| crystal | space group | case | measured | functional | remark | result |
|---|---|---|---|---|---|---|
| WRuN2 | P3m1, No. 156 | - | - | DFT-HSE06 | doubtful: it relaxed to a cell whose proportions differ from the given one's by over 8% | elastic constant C13 238.6 GPa; elastic constant C33 614.3 GPa; elastic constant C44 54.76 GPa; Poisson's ratio (Hill average) 0.384; longitudinal speed of sound in a polycrystal 5.990 km/s; transverse speed of sound in a polycrystal 2.603 km/s |
| barium aluminum niobate (Ba2AlNbO6) | P4/mmm, No. 123 | - | - | DFT-HSE06 | - | volume 12.7 Å³ per atom |
| Pb3Sn2S2Se3 | R3m | -1% biaxial strain in the (11-20) plane | - | SevenNet-0 (machine-learned potential) | without LO-TO splitting | top optical phonon 197 cm⁻¹ |
| Cs2Y2MgZnSe6 | Amm2, No. 38 | - | - | DFT-r2SCAN | - | static permittivity 10.6 |
| Al2GeTe | I-42d, No. 122 | - | - | TASK | - | calculated band gap 1.92 eV |
| RbSnInBr4Cl2 | C2, No. 5 | -2.4% equibiaxial strain in (001) | - | DFT-PBEsol | - | energy relative to the unstrained cell 2.958 meV/atom; mean in-plane stress, positive in tension -0.527 GPa |
| GaB2As3 | I-4m2, No. 119 | - | - | DFT-r2SCAN | without LO-TO splitting | top optical phonon 657 cm⁻¹ |
| calcium hafnate (CaHfO3) | R-3, No. 148 | - | - | DFT (LDA) | - | volume 12.9 Å³ per atom |
| orthorhombic calcium metagermanate perovskite | - | -1.5% equibiaxial strain in (100) | unstrained CaGeO3 (Pnma): volume = 10.32 Å³/atom (diffraction) | rigid-ion Morse (force field) | - | volume 10.3 Å³ per atom |
| Pb2CdSnSe4 | R3m, No. 160 | uniaxial ε_[0001] = +1.6%, ε_⊥ = 0 | - | DFT-HSE06 | - | calculated band gap 0.79 eV |
| 2H-WSe2 | P63/mmc | +6.75% shear strain between [1-100] and [11-20] | unstrained WSe2 (P63/mmc): highest zone-centre phonon = 310 cm⁻¹ (resonant Raman scattering) | SevenNet-l3i5+D3(BJ) (machine-learned potential) | without LO-TO splitting | top optical phonon 310 cm⁻¹ |
| HfZr2TiN4 | Pmmm | - | - | DFT-HSE06 | doubtful: it includes the strain energy of another functional's geometry | energy of formation -1.84 eV per atom |
| La2PtPdP2 | P-6m2, No. 187 | -2% equibiaxial strain in (0001) | - | DFT-r2SCAN | - | density of states within about 0.2 eV of the Fermi level 0.387 states/eV per atom; mean in-plane stress, positive in tension -4.989 GPa |
| TiMoGe4 | C2/m, No. 12 | - | - | SevenNet-0 (machine-learned potential) | - | energy of formation -0.28 eV per atom |
| CdPbSnS3 | Pmn21 | - | - | DFT-HSE06 | - | mean electron mass 0.35 electron masses |
| BaAsO3 | Fm-3m, No. 225 | - | - | vdW-DF2 | doubtful: the gap is so narrow that the bands may be inverted | hole mass (harmonic mean over directions) 0.727 m_e |
| Ca2Sn3O8 | C2/m | +1% uniaxial strain along [010] | - | DD-r²SCANH | - | calculated band gap 5.73 eV |
| Cs3Au2I | Immm, No. 71 | - | - | rev-vdW-DF2 | - | volume 52.5 Å³ per atom |
| Al2SiTe | I-42d, No. 122 | - | - | DFT-r2SCAN | - | bulk modulus 59 GPa |
| GeSiC2 | R3m, No. 160 | 5 GPa | - | DFT-r2SCAN | - | change in volume -2.518 % |
| CdMg4S4Se | I-4m2, No. 119 | -4.5% equibiaxial strain in (110) | - | r²SCAN+D4 | - | lowest optical phonon at the zone centre (negative if imaginary) 50.54 cm⁻¹; mean electronic relative permittivity 4.216; long-wavelength refractive index (mean over directions) 2.053 |
| Bi6O8S | R-3, No. 148 | - | - | DFT-r2SCAN | - | calculated band gap 2.39 eV |
| Cd3ZnSe3Te | Cm | -0.75% uniaxial strain along [100] | - | DFT-PBEsol | without LO-TO splitting | top optical phonon 199 cm⁻¹ |
| silicon tetrafluoride (SiF4) | I-43m, No. 217 | 6 GPa | - | DD-r²SCANH | - | calculated smallest direct gap 15.85 eV |